First-principles data

We ran PET-OMat-S (machine-learned potential) on GaAlS3 [R3c] and found that its bulk modulus is 89 GPa.
When Zn substituting for In in InGaS3 [R3c] (1 in 6) is calculated with DFT-PBE, the cell length a is 6.408 Å, the lattice parameter c is 17.24 Å, the average bond length at the dopant site (6 nearest neighbors) is 2.546 Å and the ΔV/V (per-atom volumes) is -1.413 %.
We ran DFT-PBEsol on a (100)-oriented surface of NiFe [Pmmn] (5.0 Å slab) and found that its magnetization M is 1.77 μB/atom.
When a neutral Sc vacancy in ScAl3C3 [P63/mmc] (56-atom cell, from the pure elements) is calculated with DFT-PBE (remark: doubtful), the formation energy is 6.36 eV.
When Sn(Ga) (site 2 of 6) in In2Ga6TeSe7 [P3m1] (5.56% Sn doping) is calculated with PBE+D3(BJ), the cell length a is 3.887 Å, the lattice parameter c is 32.38 Å, the average bond length at the dopant site (4 nearest neighbors) is 2.793 Å and the ΔV/V (per-atom volumes) is 0.542 %.
When a (11-20)-oriented surface of rhombohedral AgSbTe2 (4.4 Å slab) is calculated with DFT-PBE, the surface energy is 0.17 J/m².
We ran PBE+D4 on Ga4SeS3 [P3m1] and found that its calculated largest eigenvalue gap in the neighborhood of the Fermi level is 1.325 eV and its calculated E_gap (HOMO-LUMO) is 1.325 eV.
When a (11-20)-oriented surface of 3R-CuRhO2 (4.6 Å slab) is calculated with DFT (r2SCAN), the surface energy is 1.59 J/m².
We ran PBE0@PBE on SiGe [R-3m] and found that its calculated bandgap energy is 1.51 eV. Experiment gives Si0.5Ge0.5 (alloy, amorphous) an optical gap of 1.43 eV (film, hydrogenated a-Si,Ge:H, about 50 at.% Ge, magnetron sputtered, Tauc plot).
When the (001) surface of B20 CoSi [P213] (6.6 Å film) is calculated with optB86b-vdW (remark: doubtful: it includes the strain energy of another functional's geometry), the surface energy is 2.24 J/m².
We ran HSE06@PBE on a (110)-oriented surface of zinc-blende SnC (H-capped slab of thickness 7.2 Å) and found that its calculated minimum direct energy gap is 2.889 eV.
When a (010)-oriented surface of Hf3C2N [Immm] (4.6 Å slab) is calculated with AM05 (remark: doubtful), the N(E) within ~0.2 eV of E_F is 0.201 states/eV per atom.
We ran DFT-PBE on Al4Ga2NP2As3 [Cm] (remark: doubtful: it includes the strain energy of another functional's geometry) and found that its ΔE_mix vs. Cm Ga6NP2As3 and Cm Al6NP2As3 is 4.727 meV/atom.
We ran DFT (LDA) on a two-dimensional crystal of Ti2STeSe2 (remark: doubtful: the cell and its end members may not have kept one structure) and found that its mixing energy relative to isostructural Ti2SSe3 and Ti2STe3 sheets is 2.771 meV/atom.
We ran DFT-PBE on the (010) surface of Ga2AlPAs2 [Imm2] (4.0 Å film) and found that its EA is 3.54 eV.
We ran DFT-PBEsol on Ge(Ga) (4-fold site) in monoclinic Ga2O3 (8.33% Ge doping) and found that its calculated largest eigenvalue gap in the neighborhood of the Fermi level is 1.593 eV and its calculated E_gap (HOMO-LUMO) is 0.000 eV. In experiments on undoped Ga2O3 (C2/m), the band gap is 4.8 eV (approximate).
When a (10-10)-oriented surface of wurtzite HgTe [P63mc] (12.0 Å slab) is calculated with r2SCAN+D4, the ionization potential (IP) is 5.01 eV. Experimentally, HgTe (F-43m) has an ionisation energy of 5.5 eV (photoelectric threshold).
When Na3BSeS2 [C2/c] is calculated with LDA+SOC, the electron effective mass is 1.14 m_0.
When Si7C [P-4m2] is calculated with RPBE, the N(E) within ~0.4 eV of E_F is 0.070 states/eV per atom.
We ran DFT-PBEsol on Li2CO3 [P21/m] (remark: doubtful) and found that its direction-averaged hole mass m_h (harmonic mean) is 6.187 m_0.
We ran MS2 on a (10-10)-oriented surface of wurtzite AlSb (11.3 Å slab) and found that its calculated bandgap energy is 1.28 eV. Experiment gives bulk AlSb (F-43m) a band gap of 1.6 eV (300 K).
When Lu substituting for Hf in 1T-HfTe2 [P-3m1] (25% Lu) is calculated with PBE+D3(BJ), the N(E) within ~0.4 eV of E_F is 0.261 states/eV per atom.
We ran rSCAN on Ag(Pd) in PdPb2 [I4/mcm] (on 1 of 8 sublattice sites) and found that its N(E) within ~0.4 eV of E_F is 0.445 states/eV per atom.
We ran DFT-PBE on Ba(i)^0 in Ba2HfO4 [I4/mmm] (35-atom supercell) and found that its calculated largest eigenvalue gap in the neighborhood of the Fermi level is 3.048 eV and its calculated E_gap (HOMO-LUMO) is 0.043 eV.
We ran DFT (LDA) on a (110)-oriented surface of half-Heusler NiMnSb [F-43m] (10.3 Å slab) and found that its workfunction is 4.55 eV.
When AgCu2Sn [P-6m2] is calculated with r2SCAN+D3(BJ), the N(E) within ~0.2 eV of E_F is 0.396 states/eV per atom and the mean magnitude of the group velocity on the Fermi surface is 9.891 10⁵ m/s.
We ran MACE-MPA-0+D3(BJ) (machine-learned potential) on La4SeSO12 [C2] and found that its modulus of rigidity (Hill average) is 40.43 GPa, its Young's modulus (Voigt–Reuss–Hill average) is 108.5 GPa, its maximum phonon frequency at Γ (simulation cell) is 1065 cm⁻¹, its ΔE_mix vs. C2/c La2SO6 and C2/c La2SeO6 is 3.061 meV/atom, its Poisson's ratio (Hill) is 0.342 and its v_L (polycrystal) is 5.451 km s⁻¹.
We ran r2SCAN+rVV10 on a two-dimensional crystal of NbSSe [R3m] (1L) (remark: doubtful) and found that its workfunction is 6.03 eV.
When ScAlN2 [P4/mmm] is calculated with DFT-PBEsol, the maximum phonon frequency at Γ (simulation cell) is 632.6 cm⁻¹.
When a two-dimensional crystal of orthorhombic GeSe (4-layer) is calculated with HSE06@PBE, the EA is 3.50 eV. Experiment gives GeSe (Pnma) an electron affinity of 4.27 eV (ionisation energy less the band gap).
We ran PBE+D3(BJ) on the (110) surface of MgLiBi [F-43m] (4.6 Å film) (remark: doubtful: it includes the strain energy of another functional's geometry) and found that its surface energy is 0.46 J/m².
When a (11-20)-oriented surface of CdZnO2 [P3m1] (5.1 Å slab) is calculated with DFT-PBEsol, the mean nearest-neighbor separation is 1.955 Å, the film thickness t from the outermost nuclear positions is 3.622 Å and the minimum interatomic distance is 1.858 Å.